DFT results

Mg1 O2 Zn1 in R3m was studied in hybrid DFT (HSE06), where its calculated min. direct gap equals 3.391 eV. Experiment gives Mg1 O2 Zn1 (alloy, P63mc) a band gap of 4.5 eV (film).
zinc-blende AlP in F-43m was studied in WC, where its calculated min. direct gap equals 3.254 eV. As measured, it has a smallest direct gap of 3.62 eV.
Within RPBE, zincblende GaBi(110) surface in F4̄3m (9.0 Å film) (remark: doubtful: the gap is so narrow that the bands may be crossed or inverted) is found to have a calculated min. direct gap of 0.231 eV.
Within HSEsol, Bi1 Sb1 Se1 Te2 in R3m is found to have a calculated min. direct gap of 0.230 eV.